Compound  Space group  System  Method  Calculated electronic band gap [eV]  experimental value
SiSe<sub>2</sub> (silicon diselenide)  No. 72  at a pressure of 6 GPa  r2SCAN+rVV10  1.43  SiSe2 (phase not stated) at ambient pressure: band gap 2.4 eV
cubic Al1 O6 Sr2 Ti1  No. 225  -  DFT (PBEsol)  0.00  -
Rh<sub>3</sub>Cu<sub>2</sub>In  No. 123  -  hybrid DFT (HSE06)  0.00  -
Mg<sub>4</sub>SSe<sub>3</sub>  No. 221  ε_[110] = +1.6%, uniaxial  DFT (PBEsol)  1.76  -
Au<sub>5</sub>Ag  No. 189  -  hybrid DFT (HSE06)  0.00  -
kesterite copper zinc germanium sulfide  No. 82  (100) plane strained biaxially by +3%  DFT (PBEsol)  0.46  unstrained Cu2ZnGeS4 (I-4): band gap 2.25 eV (single crystal, spectroscopic ellipsometry at room temperature)
LiYC  No. 216  -  DFT (LDA)  0.77  -
La<sub>2</sub>RhPd  No. 38  -  r2SCAN+D3(BJ)  0.00  -